Simulation summary

Ti5Rh3 [#229] by r²SCAN → length of lattice vector a 6.206 angstrom, D_calc 7.616 g/cc, average distance from each atom to its closest neighbor 2.687 angstrom
Ca3Ti2O7 [Cmc21], -0.75% biaxial strain in the (001) plane by r²SCAN → length of lattice vector a 19.32 angstrom, unit-cell parameter b 5.375 angstrom, lattice constant c 5.492 angstrom, D_calc 3.820 g/cc, average distance from each atom to its closest neighbor 2.027 angstrom, shortest center-to-vertex distance in the O coordination polyhedron 1.930 angstrom; vs measured: Ca3Ti2O7 (Cmc21): a = 19.507 Å (295 K, powder XRD, on the paper's own axes); unstrained Ca3Ti2O7 (Cmc21): density 3.75 g/cm³ (annealed at 1200 C)
vanadium(III) oxyfluoride (VOF) [#92] by r²SCAN → length of lattice vector a 4.629 angstrom, lattice constant c 6.106 angstrom, D_calc 4.362 g/cc, average distance from each atom to its closest neighbor 1.939 angstrom; vs measured: VOF (rutile, P42/mnm): density 4.41 g/cm³ (X-ray density, X-ray cell)
Hf3Ru4Zn [#166], +3% biaxial strain in the (0001) plane by r²SCAN → length of lattice vector a 4.638 angstrom, lattice constant c 21.30 angstrom, D_calc 12.62 g/cc, average distance from each atom to its closest neighbor 2.623 angstrom, shortest center-to-vertex distance in the Ru coordination polyhedron 2.604 angstrom, maximum distance from Ru to its first-shell neighbors 3.222 angstrom
C22H10Cl4N2 [#2], at 1.5 GPa by HSE06+D3 → length of lattice vector a 7.038 angstrom, unit-cell parameter b 8.399 angstrom, lattice constant c 8.566 angstrom, D_calc 1.712 g/cc, average distance from each atom to its closest neighbor 1.235 angstrom, shortest center-to-vertex distance in the C coordination polyhedron 1.081 angstrom
NbPdSi [#62], +1% uniaxial strain along [100] by r²SCAN → length of lattice vector a 6.529 angstrom, unit-cell parameter b 3.731 angstrom, lattice constant c 7.445 angstrom, D_calc 8.329 g/cc, average distance from each atom to its closest neighbor 2.511 angstrom, shortest center-to-vertex distance in the Si coordination polyhedron 2.417 angstrom; vs measured: NbPdSi (Pnma): a = 6.43, b = 3.767, c = 7.444 Å (Guinier powder X-ray diffraction, on the paper's own axes)
CaY2GaO [#123] by r²SCAN → length of lattice vector a 4.714 angstrom, lattice constant c 4.671 angstrom, D_calc 4.858 g/cc, average distance from each atom to its closest neighbor 2.540 angstrom
In5P2Sb3 [#71] by r²SCAN → length of lattice vector a 3.999 angstrom, unit-cell parameter b 5.839 angstrom, lattice constant c 21.60 angstrom, D_calc 6.593 g/cc, average distance from each atom to its closest neighbor 2.830 angstrom
RbMgCuTe2 [#119], +2% uniaxial strain along [110] by HSE → length of lattice vector a 4.459 angstrom, lattice constant c 15.47 angstrom, D_calc 4.630 g/cc, maximum distance from Mg to its first-shell neighbors 3.199 angstrom, mean strain normal to the load axis -0.566 %
Ir3Fe3Ni [#63] by r²SCAN (remark: doubtful) → length of lattice vector a 3.859 angstrom, unit-cell parameter b 23.97 angstrom, lattice constant c 3.880 angstrom, D_calc 14.86 g/cc, average distance from each atom to its closest neighbor 2.527 angstrom
BaScCuSe3 [#63], +3% uniaxial strain along [100] by r²SCAN → length of lattice vector a 4.187 angstrom, unit-cell parameter b 13.76 angstrom, lattice constant c 10.22 angstrom, D_calc 5.442 g/cc, average distance from each atom to its closest neighbor 2.621 angstrom, shortest center-to-vertex distance in the Sc coordination polyhedron 2.711 angstrom
C14H18Au2Cl4N2 [#12] by HSE06+D3 → length of lattice vector a 17.62 angstrom, unit-cell parameter b 6.800 angstrom, lattice constant c 8.145 angstrom, D_calc 2.718 g/cc, average distance from each atom to its closest neighbor 1.300 angstrom, conventional unit cell angle β 110.1 °; vs measured: a = 17.773, b = 6.84, c = 8.373 Å (single crystal, 298 K, single-crystal X-ray diffraction, on the paper's own axes)